| crystal | symmetry | case | theory | remark | result | experiment |
|---|---|---|---|---|---|---|
| GaAlIn₂O₆ | #8 | - | LAK | - | electron effective mass 0.29 m_e | - |
| ZrTe | P-6m2 | (11-20) surface, 15.2 Å film | GGA-PBEsol | - | density of states within about 0.2 eV of the Fermi level 0.519 states/eV per atom | - |
| BaSrCoNiO5 | Pmmm | - | GGA-PBEsol | - | magnetic moment 0.5 μB/atom | - |
| Sn₂GeSiO₈ | #12 | neutral germanium on the tin site, 36-atom host supercell | HSE06@PBE | - | computed widest gap near the Fermi level 3.186 eV; computed gap between filled and empty levels 3.186 eV | - |
| rutile iridium oxide | - | (100) facet, 11.2 Å thick | GGA-PBEsol | - | work function 6.1 eV | - |
| YbH2 | Pnma | (110) surface, 4.4 Å film | HSE06 | 4f levels left out | computed band gap 3.8 eV | - |
| rhombohedral GeSe | R3m | - | rev-vdW-DF2 | - | lattice constant a 3.962 Å; lattice constant c 10.19 Å; density 5.452 g/cm³; mean distance to the nearest neighbour 2.676 Å; mean spacing of the layers 3.397 Å | c = 10.01 Å (powder XRD); GeSe (Pnma): density = 5.6 g/cm³ |
| CuCo | #10 | (001) facet, 22.3 Å thick | GGA-PBEsol | - | magnetic moment 0.8 μB/atom | - |